Calculations on AuCuSn₂ [Pnnm] (-1% [010] uniaxial strain) with RPBE yield an electronic density of states near the Fermi level (within about 0.2 eV) of 0.314 states/eV per atom.

Calculations on niobium subcarbide [P3̄m1] ((0001)-plane biaxial strain: +1%, cell clamped out of plane) with PBE yield an electronic density of states near the Fermi level (within about 0.2 eV) of 0.504 states/eV per atom, an E(ε) − E(0) of 4.750 meV atom⁻¹ and an average of the two in-plane principal stresses (tension taken as positive) of 5.148 GPa.

Calculations on Ca₂Hg₃Si [R3̄m] with PBE (remark: doubtful: the k-mesh, or the interpolation on it, may be too coarse) yield an electronic density of states near the Fermi level (within about 0.2 eV) of 0.508 states/eV per atom.

Calculations on SrCaScTcO₆ [F4̄3m] with LAK yield an electronic density of states near the Fermi level (within about 0.2 eV) of 0.536 states/eV per atom.

With PBE, we obtain for WRuIrCo [Pmmm] (+1.5% uniaxial strain along [100], other dimensions held) an electronic density of states near the Fermi level (within about 0.2 eV) of 0.533 states/eV per atom and a Fermi velocity averaged over the Fermi surface of 4.650 10⁵ m/s.

With LDA, we obtain for Sr₂TiNbO₆ [P4/mmm] an electronic density of states near the Fermi level (within about 0.2 eV) of 0.190 states/eV per atom.

Calculations on a freestanding sheet of MoSnS₂Se₂ with PBEsol yield an electronic density of states near the Fermi level (within about 0.2 eV) of 0.352 states/eV per atom.

Calculations on ordered Zr₀.₅Ti₀.₅Si [Pmn2₁] ((010) plane strained biaxially by -2%) with optB88-vdW yield an electronic density of states near the Fermi level (within about 0.2 eV) of 0.314 states/eV per atom.

With PBE, we obtain for ordered Ta₀.₅Nb₀.₅C [R3̄m] ((0001) plane strained biaxially by -0.5%) an electronic density of states near the Fermi level (within about 0.2 eV) of 0.324 states/eV per atom and a Fermi velocity averaged over the Fermi surface of 7.705 10⁵ m/s.

With PBE, we obtain for Pt₃Pd₃GeSi₂ [P6̄2m] ((0001)-plane biaxial strain: +3.6%, cell clamped out of plane) an electronic density of states near the Fermi level (within about 0.2 eV) of 0.207 states/eV per atom, an E(ε) − E(0) of 44.53 meV atom⁻¹ and an average of the two in-plane principal stresses (tension taken as positive) of 11.70 GPa.

With PBE+D3(BJ), we obtain for HfZrTiTe₆ [R3] an electronic density of states near the Fermi level (within about 0.2 eV) of 0.396 states/eV per atom.

Calculations on BaMnPd₂ [P4/mmm] with PBE yield an electronic density of states near the Fermi level (within about 0.2 eV) of 0.481 states/eV per atom, a Fermi velocity averaged over the Fermi surface of 4.629 10⁵ m/s, a spin polarization P close to the Fermi level of 12.07 % and a maximum site-projected spin moment of 3.887 μB.

Calculations on LiCu4PAs2 [P4/mmm] (at 12 GPa) with PBEsol yield an electronic density of states near the Fermi level (within about 0.2 eV) of 0.308 states/eV per atom.

With PBE, we obtain for BAlNSb [Pmm2] an electronic density of states near the Fermi level (within about 0.2 eV) of 0.285 states/eV per atom.

With SCAN, we obtain for lanthanum orthoferrite [R3̄c] (under an applied pressure of 8 GPa) an electronic density of states near the Fermi level (within about 0.2 eV) of 0.356 states/eV per atom, a spin polarization P close to the Fermi level of -45.87 % and a maximum site-projected spin moment of 3.271 μB. When LaFeO3 (Pnma) at ambient pressure is measured, the ordered moment is 4.65 μB (for Fe, 43 K, neutron powder diffraction).

Calculations on InGa₂PBi₂ [I4̄m2] ((001) plane strained biaxially by +1.5%) with r2SCAN+rVV10 yield an electronic density of states near the Fermi level (within about 0.2 eV) of 0.085 states/eV per atom.